| formula | symmetry | system | theory | result | measured |
|---|---|---|---|---|---|
| PaNbO5 | Pbcm | element: O | harmonic phonons in HSE06 (as a correction to r²SCAN's) | lowest optical phonon at Γ (negative if imaginary) by HSE06 51 cm⁻¹; highest phonon at Γ without the LO shift by HSE06 869 cm⁻¹; lowest phonon among the waves that double the cell (negative if imaginary) by HSE06 30 cm⁻¹; most imaginary phonon (negative, or 0 if there is none) by HSE06 0 cm⁻¹; top of the phonon spectrum by HSE06 998 cm⁻¹; mean phonon frequency by HSE06 345 cm⁻¹ | - |
| alpha-PbO2-type GeO2 | Pbcn | element: Ge | harmonic phonons in HSE06 (as a correction to r²SCAN's) | lowest optical phonon at Γ (negative if imaginary) by HSE06 200 cm⁻¹; highest phonon at Γ without the LO shift by HSE06 834 cm⁻¹; lowest phonon among the waves that double the cell (negative if imaginary) by HSE06 133 cm⁻¹; most imaginary phonon (negative, or 0 if there is none) by HSE06 0 cm⁻¹; top of the phonon spectrum by HSE06 836 cm⁻¹; mean phonon frequency by HSE06 461 cm⁻¹ | GeO2 (rutile, P42/mnm): highest zone-centre phonon 870 cm⁻¹ (B2g Raman) |
| TlCuPSe3 | No. 14 | - | harmonic phonons in HSE06 (as a correction to r²SCAN's) | lowest optical phonon at Γ (negative if imaginary) by HSE06 4 cm⁻¹; highest phonon at Γ without the LO shift by HSE06 468 cm⁻¹; lowest phonon among the waves that double the cell (negative if imaginary) by HSE06 3 cm⁻¹; top of the phonon spectrum by HSE06 474 cm⁻¹ | - |
| chalcopyrite BeSiP2 | - | - | harmonic phonons in HSE06 (as a correction to r²SCAN's) | lowest optical phonon at Γ (negative if imaginary) by HSE06 197 cm⁻¹; highest phonon at Γ without the LO shift by HSE06 610 cm⁻¹; lowest frequency by HSE06 among the waves that double the primitive cell (negative if imaginary) 142 cm⁻¹; most imaginary phonon (negative, or 0 if there is none) by HSE06 0 cm⁻¹; top of the phonon spectrum by HSE06 633 cm⁻¹; mean phonon frequency by HSE06 389 cm⁻¹ | - |
| Li2O | No. 136 | element: O | harmonic phonons in HSE06 (as a correction to r²SCAN's) | lowest optical phonon at Γ (negative if imaginary) by HSE06 166 cm⁻¹; highest phonon at Γ without the LO shift by HSE06 711 cm⁻¹; lowest phonon among the waves that double the cell (negative if imaginary) by HSE06 100 cm⁻¹; most imaginary phonon (negative, or 0 if there is none) by HSE06 0 cm⁻¹; top of the phonon spectrum by HSE06 779 cm⁻¹; mean phonon frequency by HSE06 430 cm⁻¹ | Li2O (antifluorite, Fm-3m): highest zone-centre phonon 520 cm⁻¹ (powder, Raman spectroscopy) |
| Sr4IrO6 | R-3c | element: Sr | harmonic phonons in HSE06 (with PBEsol+U's Born charges) | lowest optical phonon at Γ (negative if imaginary) by HSE06 79 cm⁻¹; highest phonon at Γ without the LO shift by HSE06 609 cm⁻¹; lowest phonon among the waves that double the cell (negative if imaginary) by HSE06 52 cm⁻¹; most imaginary phonon (negative, or 0 if there is none) by HSE06 0 cm⁻¹; top of the phonon spectrum by HSE06 609 cm⁻¹; mean phonon frequency by HSE06 276 cm⁻¹ | - |
| 3C-SiC | - | - | harmonic phonons in HSE06 (as a correction to r²SCAN's) | lowest optical phonon at Γ (negative if imaginary) by HSE06 810 cm⁻¹; highest phonon at Γ without the LO shift by HSE06 810 cm⁻¹; lowest frequency by HSE06 among the waves that double the primitive cell (negative if imaginary) 270 cm⁻¹; most imaginary phonon (negative, or 0 if there is none) by HSE06 0 cm⁻¹; top of the phonon spectrum by HSE06 990 cm⁻¹; mean phonon frequency by HSE06 609 cm⁻¹ | highest zone-centre phonon 797.5 cm⁻¹ (3C (zinc blende), 292 K, FTIR reflectance) |
| zircon-type ScVO4 | I41/amd | element: V | harmonic phonons in HSE06 (as a correction to r²SCAN's) | lowest optical phonon at Γ (negative if imaginary) by HSE06 117 cm⁻¹; highest phonon at Γ without the LO shift by HSE06 963 cm⁻¹; lowest phonon among the waves that double the cell (negative if imaginary) by HSE06 78 cm⁻¹; most imaginary phonon (negative, or 0 if there is none) by HSE06 0 cm⁻¹; top of the phonon spectrum by HSE06 1005 cm⁻¹; mean phonon frequency by HSE06 405 cm⁻¹ | highest zone-centre phonon 914.2 cm⁻¹ (powder, Raman) |
| BN | F-43m | - | harmonic phonons in HSE06 (as a correction to r²SCAN's) | lowest optical phonon at Γ (negative if imaginary) by HSE06 1082 cm⁻¹; highest phonon at Γ without the LO shift by HSE06 1082 cm⁻¹; lowest frequency by HSE06 among the waves that double the primitive cell (negative if imaginary) 499 cm⁻¹; most imaginary phonon (negative, or 0 if there is none) by HSE06 0 cm⁻¹; top of the phonon spectrum by HSE06 1335 cm⁻¹; mean phonon frequency by HSE06 876 cm⁻¹ | highest zone-centre phonon 1056 cm⁻¹ (zinc blende (cubic), Raman scattering) |
| LiH | No. 216 | - | harmonic phonons in HSE06 (as a correction to r²SCAN's) | lowest optical phonon at Γ (negative if imaginary) by HSE06 854 cm⁻¹; highest phonon at Γ without the LO shift by HSE06 854 cm⁻¹; lowest frequency by HSE06 among the waves that double the primitive cell (negative if imaginary) 198 cm⁻¹; most imaginary phonon (negative, or 0 if there is none) by HSE06 0 cm⁻¹; top of the phonon spectrum by HSE06 1173 cm⁻¹; mean phonon frequency by HSE06 634 cm⁻¹ | LiH (Fm-3m): highest zone-centre phonon 592.4 cm⁻¹ |
| SrSc2O4 | Pnma | element: Sr | harmonic phonons in HSE06 (as a correction to r²SCAN's) | lowest optical phonon at Γ (negative if imaginary) by HSE06 89 cm⁻¹; highest phonon at Γ without the LO shift by HSE06 654 cm⁻¹; lowest phonon among the waves that double the cell (negative if imaginary) by HSE06 60 cm⁻¹; most imaginary phonon (negative, or 0 if there is none) by HSE06 0 cm⁻¹; top of the phonon spectrum by HSE06 672 cm⁻¹; mean phonon frequency by HSE06 334 cm⁻¹ | - |
| zircon-type TaBO4 | - | - | harmonic phonons in HSE06 (as a correction to r²SCAN's) | lowest optical phonon at Γ (negative if imaginary) by HSE06 169 cm⁻¹; highest phonon at Γ without the LO shift by HSE06 1014 cm⁻¹; lowest phonon among the waves that double the cell (negative if imaginary) by HSE06 101 cm⁻¹; most imaginary phonon (negative, or 0 if there is none) by HSE06 0 cm⁻¹; highest phonon by HSE06 1191 cm⁻¹; mean phonon frequency by HSE06 554 cm⁻¹ | - |
| KCuS2 | No. 63 | element: Cu | harmonic phonons in HSE06 (as a correction to r²SCAN's) | lowest optical phonon at Γ (negative if imaginary) by HSE06 30 cm⁻¹; highest phonon at Γ without the LO shift by HSE06 410 cm⁻¹; lowest phonon among the waves that double the cell (negative if imaginary) by HSE06 26 cm⁻¹; most imaginary phonon (negative, or 0 if there is none) by HSE06 0 cm⁻¹; top of the phonon spectrum by HSE06 417 cm⁻¹; mean phonon frequency by HSE06 186 cm⁻¹ | - |
| TeO2 | No. 225 | element: O | harmonic phonons in HSE06 (as a correction to r²SCAN's) | lowest optical phonon at Γ (negative if imaginary) by HSE06 -233 cm⁻¹; highest phonon at Γ without the LO shift by HSE06 459 cm⁻¹; lowest phonon among the waves that double the cell (negative if imaginary) by HSE06 -278 cm⁻¹; most imaginary phonon (negative, or 0 if there is none) by HSE06 -305 cm⁻¹; top of the phonon spectrum by HSE06 570 cm⁻¹ | TeO2 (alpha-TeO2 tetragonal, P41212): highest zone-centre phonon 784 cm⁻¹ (single crystal, polarized Raman) |
| VP2O6 | C2/c | element: V | harmonic phonons in HSE06 (as a correction to r²SCAN's, with PBEsol+U's Born charges) | lowest optical phonon at Γ (negative if imaginary) by HSE06 100 cm⁻¹; highest phonon at Γ without the LO shift by HSE06 1291 cm⁻¹; lowest phonon among the waves that double the cell (negative if imaginary) by HSE06 64 cm⁻¹; most imaginary phonon (negative, or 0 if there is none) by HSE06 0 cm⁻¹; top of the phonon spectrum by HSE06 1382 cm⁻¹; mean phonon frequency by HSE06 537 cm⁻¹ | - |
| rhombohedral CuScO2 | - | element: Cu | harmonic phonons in HSE06 (as a correction to r²SCAN's) | lowest optical phonon at Γ (negative if imaginary) by HSE06 140 cm⁻¹; highest phonon at Γ without the LO shift by HSE06 701 cm⁻¹; lowest phonon among the waves that double the cell (negative if imaginary) by HSE06 53 cm⁻¹; most imaginary phonon (negative, or 0 if there is none) by HSE06 0 cm⁻¹; top of the phonon spectrum by HSE06 748 cm⁻¹; mean phonon frequency by HSE06 338 cm⁻¹ | - |